DFT results

crystal & symmetry & case & method & remark & result & experiment \\
\hline
orthorhombic SnNiCuAg & Pmn2_1 & - & MACE-MPA-0 (machine-learned potential) & - & formation enthalpy 0.0 eV atom⁻¹ & - \\
LiInO2 & P4/nmm & -1.5% biaxial strain in the (001) plane & DFT-PBE & - & calculated energy gap 1.2 eV & unstrained LiInO2 (tetragonal, I41/amd): band gap 4.0 eV (powder, UV-vis diffuse reflectance) \\
ThGeSe & I4/mmm & +1.2% uniaxial strain along [100] & SCAN & doubtful & N(E) within ~0.2 eV of EF 0.145 states/eV per atom & - \\
tetragonal InSc2YN4 & I-4m2 & -0.75% (001) biaxial strain & DFT-PBEsol & - & elastic strain energy 1.652 meV atom⁻¹; mean in-plane normal stress in the tension-positive convention -2.926 GPa & - \\